[PBE+D3(BJ)] LaI3 (space group R-3): formation enthalpy = -1.82 eV/atom [experimental value: LaI3 (Cmcm): formation enthalpy = -699 kJ/mol (298 K)]
[GGA-PBEsol] (112̄0)-oriented ordered Ga₀.₅Al₁.₅O₃ surface (space group R3̄), 4.8 Å film: VBM depth below vacuum = 6.91 eV
[HSE06] BiTeCl (space group P6₃mc), V_Te⁰ defect, under +1.6% of biaxial strain in the (0001) plane (on the ordered crystal's own axes), 24-atom cell (remark: doubtful): calculated largest energy gap near the Fermi level = 1.146 eV [experimental value: undoped BiTeCl (polar hexagonal layered, P63mc): band gap = 0.7 eV (optical spectroscopy)]
[GGA-PBEsol] SnBiSbS4, As substituting for S (next to 3 Sb and 3 Sn) in a sheet, 1 in 16 (remark: doubtful: the moment doesn't fit the electron count, so bands are partly filled on this k-mesh): total magnetization of the cell = 0.607 μ_B, maximum atom-resolved spin moment = 0.059 μ_B
[GGA-PBEsol] Sn₃GeSi₂ (space group P3m1), Ge_Sn⁰ defect (next to 3 Si and 1 Sn), 24-atom cell: average outward movement of the atoms coordinating the defect site = -0.119 Å, maximum host-atom displacement Δr_max = 0.144 Å
[PBE+D3(BJ)] In3GaSe3S (space group P3m1): cell length a = 3.927 Å, cell parameter along the c axis = 16.30 Å
[RPBE] (101̄0)-oriented 1T-PdTe₂ surface, 10.6 Å film (remark: doubtful: it includes the strain energy of another functional's geometry): surface energy σ = 0.13 J/m²
[vdW-DF-C09] ordered SrHf₀.₅Ti₀.₅O₃ (space group Fm3̄m) (remark: doubtful: the cell and its end members may not have kept one structure): enthalpy of mixing ΔH_mix from the Pm3̄m end members SrTiO₃ and SrHfO₃ = 4.935 meV/atom
[PET-OMat-S (machine-learned potential)] InGaNAs (space group P3m1): C44 = 22.63 GPa
[vdW-DF-C09] (110)-oriented AlTaO₄ surface (space group I4₁md), 9.2 Å film: VBM depth below vacuum = 7.92 eV
[GGA-PBEsol] KI, (001) film, about 10 Å thick, with Rb for the outermost K: average nearest-neighbour interatomic distance = 3.496 Å, thickness d from the bottommost to the topmost atom = 7.165 Å, nearest-neighbour distance from a substitution site to the rest of the slab = 3.496 Å
[HSE06@PBE] (112̄0)-oriented CdHgZnS₃ surface (space group P3m1), 8.2 Å film: VBM depth below vacuum = 6.58 eV
[GGA-PBEsol] LaGe₂TaO₈ (space group I4̄m2) (remark: doubtful): harmonic average of the effective mass of holes over crystal directions = 0.843 m₀
[GGA-PBEsol] TiW3 (space group C2/m), (100) surface, 4.5 Å film: E_vac − E_F = 4.71 eV
[r2SCAN+D3(BJ)] ThAg₂ (space group P6/mmm): mean Fermi velocity ⟨v_F⟩ = 4.638 10⁵ m/s
[GGA-PBEsol] NiWO₄ (space group P2/c), W_Ni⁰ defect, 24-atom cell (remark: not the ground state; doubtful: the moment doesn't fit the electron count, so bands are partly filled on this k-mesh): total magnetization of the cell = 2.471 μ_B, maximum atom-resolved spin moment = 1.228 μ_B
[r2SCAN+rVV10] rhombohedral Bi₂Te₃, two-dimensional crystal, 2 layers: calculated electronic band gap = 0.87 eV [experimental value: Bi2Te3 (rhombohedral tetradymite, R-3m): band gap = 0.14 eV (film, 10 layers, 300 K, ARPES)]
[PET-OMat-S (machine-learned potential)] In2PSb (space group R3m), (11-20) surface, 6.6 Å film: surface energy σ = 0.40 J/m²
[GGA-PBE] Ni₅Te₈ (space group P3̄m1), Co_Ni defect (site 3 of 3), 1 in 10: cell length a = 7.839 Å, cell parameter along the c axis = 5.372 Å, average of the 8 shortest interatomic distances from the doping site = 2.622 Å, lattice volume change on a per-atom basis = 0.407 %
[TPSS] (110)-oriented rocksalt YN surface (space group Fm3̄m), 6.9 Å film: calculated E_g^dir = 1.079 eV [experimental value: bulk YN (Fm-3m): smallest direct gap = 1.45 eV (powder, optical absorption edge)]
[MS2] HfTaNbC3 (space group Imm2), neutral Hf-on-Ta antisite, 30-atom cell: electronic density of states near the Fermi level (within about 0.4 eV) = 0.276 states/eV per atom
[PBE+D3(BJ)] Cd2SSe (space group P3m1), (11-20) surface, 4.3 Å film: VBM depth below vacuum = 6.03 eV
[MACE-MPA-0 (machine-learned potential)] InAl3O6 (space group R3), neutral In interstitial, 40-atom cell, from the pure elements: formation enthalpy = 9.57 eV
[PET-OMAD-S (machine-learned potential)] TiSi (space group Cmmm): formation enthalpy = -0.62 eV/atom [experimental value: TiSi (orthorhombic, Pnma): formation enthalpy = -39.2 kcal/mol, or -0.85 eV/atom]
[PET-OMat-S+D3(BJ) (machine-learned potential)] (010)-oriented CdHg₂Te₃ surface (space group Imm2), 13.8 Å film: surface energy σ = 0.26 J/m²
[LDA] (112̄0)-oriented PbCdTe₂ surface (space group R3̄m), 8.8 Å film (remark: doubtful: it includes the strain energy of another functional's geometry): surface energy σ = 0.38 J/m²
[r²SCAN] (112̄0)-oriented AlB2-type HfB₂ surface, 6.3 Å film: E_vac − E_F = 4.29 eV [experimental value: HfB2 (P6/mmm): work function = 3.85 eV]
[r2SCAN+D4] Sb₂SeTe₂ (space group R3m), two-dimensional crystal, 2 layers: calculated E_g^dir = 0.556 eV [experimental value: bulk Sb2SeTe2 (R-3m): band gap = 0.34 eV (296 K, optical transmission)]
[GGA-PBE] Tl2CdSnTe4 (space group I-42m), (100) surface, 8.7 Å film: calculated E_g^dir = 1.134 eV
[GGA-PBE] Te₃SeO₁₂ (space group P1̄): density = 5.695 g/cm^3, average nearest-neighbour interatomic distance = 1.898 Å, cell length a = 5.041 Å, unit-cell edge length b = 5.197 Å, cell parameter along the c axis = 7.276 Å, average distance between Te and its 6 nearest neighbours = 1.951 Å
[r²SCAN] Cd₃SSe₂ (space group I4̄m2): cell length a = 4.283 Å, cell parameter along the c axis = 18.13 Å
[Stillinger-Weber (force field)] ordered Hg₀.₅Zn₀.₅Se₀.₅Te₀.₅ (space group P3m1): modulus of rigidity (Hill average) = 20.72 GPa, VRH Young's modulus = 55.03 GPa, C11 = 78.53 GPa, C12 = 39.65 GPa, C13 = 38.25 GPa, C33 = 91.97 GPa